First-principles data

Q: What does PET-OMAD-S (machine-learned potential) give for Rb2YGaBr6 (R-3)?
A: The volume is 35.6 Å³ per atom.

Task: estimate the r2SCAN meta-GGA result for TlAlF4 (thallium tetrafluoroaluminate) (P4/mmm).
Answer: volume 14.0 Å³ per atom
In the lab, it shows a volume of 14.23 Å³/atom (diffraction).

Q: What does r2SCAN meta-GGA give for ordered BaAgAs0.5P0.5 (P-6m2)?
A: The volume is 27.0 Å³ per atom.

Task: estimate the HSE06 hybrid DFT result for Ti2BP (P63/mmc).
Answer: volume 13.2 Å³ per atom

Q: What does optB88-vdW give for CuRhS2 (R-3m)?
A: The volume is 18.6 Å³ per atom.

Q: What does PET-OMat-S (machine-learned potential) give for Mn1 Rb1 Se2 (I-4m2)?
A: The volume is 28.9 Å³ per atom.

Task: estimate the DFT-LDA result for Sc2NS (P63/mmc).
Answer: volume 13.6 Å³ per atom

Task: estimate the r²SCAN+D3(BJ) result for Ag1 F5 Rb1 (C2/m).
Answer: volume 15.5 Å³ per atom

Q: What does DFT (PBEsol) give for Ru2 Si1 Zr1 (Fm-3m) (at 1.5 GPa)?
A: The volume is 14.4 Å³ per atom.

Task: estimate the MACE-MPA-0 (machine-learned potential) result for O4 Sc1 Y7 (C2).
Answer: volume 19.5 Å³ per atom

Q: What does MACE-MPA-0 (machine-learned potential) give for In1 K1 O2 (R3m)?
A: The volume is 15.2 Å³ per atom.

Task: estimate the DFT-LDA result for As1 Ga2 In1 Sb2 (P3m1).
Answer: volume 27.8 Å³ per atom